1. molybdenum disilicide, slab cut parallel to the (101) plane, approximately 12 Å thick, with Al on the outermost Si sites: HSE06 near-Fermi-level density of states (DOS, window half-width ≈ 0.2 eV) 0.565 states/eV per atom
2. half-Heusler ZrNiGe [F-43m], (110) surface, 10.3 Å film: r²SCAN work function Φ 3.93 eV
3. tetragonal Ti$_3$Se [I$\bar{4}$], (100) slab, 10.1 Å slab: r²SCAN work function Φ 3.26 eV
4. monoclinic Bi$_2$AsS$_2$ [C2/m], (010) slab, 8.1 Å slab: HSE06 electron affinity 5.11 eV
5. trigonal La$_3$Pd$_6$Zn$_2$Al [P$\bar{3}$m1], (10$\bar{1}$0) slab, 9.8 Å slab: HSE06 (remark: doubtful: it includes the strain energy of another functional's geometry) surface energy per unit area 1.06 J/m2
6. orthorhombic Sr$_2$FeO$_3$ [Immm], (001) slab, 12.4 Å slab: MVS magnetic moment per atom 0.66 μB/atom
7. orthorhombic BaCaZnBi$_2$ [Cmc2$_1$], (100) slab, 9.5 Å slab: r²SCAN valence band maximum below the vacuum level 3.61 eV
8. monoclinic MgYCu [C2/m], tin at the magnesium position (SnMg), 1 out of 12: PBEsol near-Fermi-level density of states (DOS, window half-width ≈ 0.4 eV) 0.733 states/eV per atom
9. In5Ga3As8 [Pm], Sn substituting for As (site 4 of 8), 1 in 16: LDA (remark: doubtful: the moment doesn't fit the electron count, so bands are partly filled on this k-mesh) net spin magnetisation per cell 0.527 μB, highest spin moment of any atom 0.074 μB
10. rhombohedral PdGaO$_2$ [R$\bar{3}$m], (11$\bar{2}$0) slab, 7.3 Å slab: PBEsol work function Φ 4.47 eV
11. KLi2AsBr6 [R-3], (11-20) surface, 13.4 Å film: TASK electron affinity 3.62 eV
12. monoclinic ordered Mg$_{0.25}$Zn$_{0.75}$S$_{0.25}$Se$_{0.75}$ [Cm], antimony at the magnesium position (SbMg), 1 out of 4: r²SCAN (remark: doubtful: the moment doesn't fit the electron count, so bands are partly filled on this k-mesh) net spin magnetisation per cell 0.778 μB, highest spin moment of any atom 0.267 μB
13. V4C3 [Cmmm], neutral C vacancy (site 1 of 2), 28-atom cell, V-rich: r²SCAN ΔE$_f$ 0.85 eV
14. alpha-NbPt$_3$, (100) slab, 9.1 Å slab: LDA (remark: doubtful: it includes the strain energy of another functional's geometry) surface energy per unit area 2.27 J/m2
15. NbTi2Mo2S10 [Cm]: r2SCAN+rVV10 near-Fermi-level density of states (DOS, window half-width ≈ 0.4 eV) 0.468 states/eV per atom
16. rhombohedral ordered Sr$_{0.375}$Ca$_{0.625}$ [R$\bar{3}$m], (11$\bar{2}$0) slab, 10.0 Å slab: r²SCAN work function Φ 2.70 eV
17. tetragonal CaIn$_6$Sn [P4/mmm], neutral calcium vacancy (VCa), supercell size: 32 atoms: r²SCAN (remark: doubtful) near-Fermi-level density of states (DOS, window half-width ≈ 0.4 eV) 0.415 states/eV per atom
18. monoclinic MgPb$_2$SnSe$_4$ [C2/m]: r2SCAN+rVV10 calculated bandgap 0.50 eV
19. monoclinic GeSi$_4$C$_2$ [Cm], arsenic at the silicon position (AsSi) (site 5 of 8), 1 out of 24: PBEsol near-Fermi-level density of states (DOS, window half-width ≈ 0.4 eV) 0.215 states/eV per atom
20. SrGeOSe2 [P212121], (100) surface, 9.3 Å film: HISS (remark: doubtful: it includes the strain energy of another functional's geometry) surface energy per unit area 0.58 J/m2
21. tetragonal LaPdNiGe$_2$ [P4/nmm]: optB86b-vdW (remark: doubtful: it includes the strain energy of another functional's geometry) formation energy -0.82 eV/atom
22. rhombohedral ordered Mg$_{0.25}$Cd$_{0.5}$Hg$_{0.25}$Te [R3m], (11$\bar{2}$0) slab, 11.5 Å slab: HISS valence band maximum below the vacuum level 5.94 eV
23. monoclinic ordered LaP$_{0.8}$Sb$_{0.2}$ [C2/m]: OFR2 (remark: doubtful: it includes the strain energy of another functional's geometry) formation energy -1.64 eV/atom
24. hexagonal HfRhGe [P$\bar{6}$2m]: r²SCAN lattice parameter a 6.573 Å, unit-cell parameter c 3.921 Å, crystallographic density D$_x$ 12.02 g/cc, ⟨d$_{NN}$⟩ 2.606 Å, smallest interatomic separation 2.519 Å [measured: a = 6.591, c = 3.882 Å (X-ray powder diffraction)]
25. rhombohedral Ta$_5$Mo$_2$ [R$\bar{3}$m], (0001) slab, 6.5 Å slab: TM near-Fermi-level density of states (DOS, window half-width ≈ 0.2 eV) 1.558 states/eV per atom
26. tetragonal PtAg$_3$ [I4/mmm], (100) slab, 8.1 Å slab: HSE06 work function Φ 4.56 eV
27. orthorhombic Fe$_3$Ni$_4$ [Immm], (110) slab, 10.1 Å slab: LDA work function Φ 4.91 eV
28. hexagonal La$_3$Co$_3$Sb [P6$_3$/m], (0001) slab, 10.6 Å slab: HSE06 (remark: doubtful) work function Φ 2.93 eV
29. orthorhombic ordered Cd$_{0.8}$Hg$_{0.2}$Se$_{0.2}$Te$_{0.8}$ [Imm2]: PBEsol arithmetic mean of the Voigt and Reuss shear moduli 14.17 GPa, isotropic Young's modulus in the Voigt–Reuss–Hill (VRH) scheme 38.29 GPa, Poisson's ratio (Hill) 0.351, aggregate compressional wave velocity V$_P$ 3.146 km/s, aggregate shear-wave velocity V$_S$ 1.507 km/s
30. tetragonal Mn$_2$Al [I4/mmm], (101) slab, 10.5 Å slab: r²SCAN (remark: doubtful) work function Φ 4.08 eV
31. monoclinic ordered BeZn$_{0.5}$Cd$_{0.5}$S$_{0.5}$Te$_{1.5}$ [C2]: PBEsol V/N 24.0 Å³/atom
32. orthorhombic ordered In$_{0.4}$Ga$_{0.2}$Al$_{0.4}$As [Imm2], (010) slab, 4.1 Å slab: LDA valence band maximum below the vacuum level 5.40 eV